First-principles data

| compound | symmetry | system | method | remark | result | lab value |
|---|---|---|---|---|---|---|
| triclinic C<sub>12</sub>H<sub>10</sub>Cl<sub>2</sub>HgN<sub>2</sub>O<sub>4</sub> | P-1, triclinic | -3% biaxial strain in the (001) plane | rVV10 | - | volume per atom 10.7 A^3/atom | unstrained C12H10Cl2HgN2O4 (P-1): volume = 11.63 Å³/atom (298 K, diffraction) |
| orthorhombic ordered SnS<sub>0.75</sub>Te<sub>0.25</sub> | Amm2, orthorhombic | +0.8% biaxial strain in the (100) plane | r²SCAN | - | volume per atom 27.5 A^3/atom | - |
| rock-salt GaTe | - | - | PBEsol | - | volume per atom 24.4 A^3/atom | GaTe (C2/m): volume = 29.94 Å³/atom (diffraction) |
| tetragonal Cr7 Ga1 | I4/mmm, tetragonal | - | r²SCAN | doubtful | magnetization M 0.37 μ_B/atom | - |
| trigonal Co3 Mo1 Si5 | P3m1, trigonal | on the lattice of MoPt3Si5 | PBEsol | doubtful: a control may not isolate what it is meant to, or may not be quite as described | DOS within ~0.2 eV of E<sub>F</sub> 0.434 states/eV per atom; elastic stiffness coefficient c<sub>11</sub> 137.3 GPa; elastic stiffness coefficient c<sub>12</sub> -5.82 GPa; elastic stiffness coefficient c<sub>13</sub> -112.8 GPa; elastic stiffness coefficient c<sub>33</sub> -275.7 GPa; elastic stiffness coefficient c<sub>44</sub> 17.25 GPa | - |
| trigonal Ni4 Pt1 Rh5 | P3m1, trigonal | -2.4% uniaxial strain along [0001] | HSE06 | doubtful | uniaxial stress (+ tensile, − compressive) -6.602 GPa | - |
| Hf5Bi4 | I4/m | - | r²SCAN | - | volume per atom 26.2 A^3/atom | - |
| cubic Ba1 Bi1 N3 | Pm-3m, cubic | - | PBEsol | without LO-TO splitting | highest phonon wavenumber at q = 0 (without LO–TO splitting) 562 1/cm | - |
| Ti3HfO | Pm-3m | - | r²SCAN | - | formation enthalpy -1.15 eV/atom | - |
| AgAlSiS4 | I-4 | - | vdW-DF-cx | - | theoretical smallest valence-to-conduction band gap at the same k-point 3.147 eV | - |
| orthorhombic Na3 P1 Se4 | Pmn2<sub>1</sub>, orthorhombic | - | PBEsol | without LO-TO splitting | highest phonon wavenumber at q = 0 (without LO–TO splitting) 440 1/cm | - |
| monoclinic Ba1 O8 V3 | C2/m, monoclinic | -1% biaxial strain in the (001) plane | r²SCAN | - | unit-cell parameter a 8.653 angstrom; b-axis lattice constant 5.466 angstrom; c lattice constant 7.595 angstrom; crystallographic density D<sub>x</sub> 3.875 g/cm³; nearest-neighbor distance averaged over all atoms 1.807 angstrom; minimum distance from V to its nearest neighbors 1.666 angstrom | - |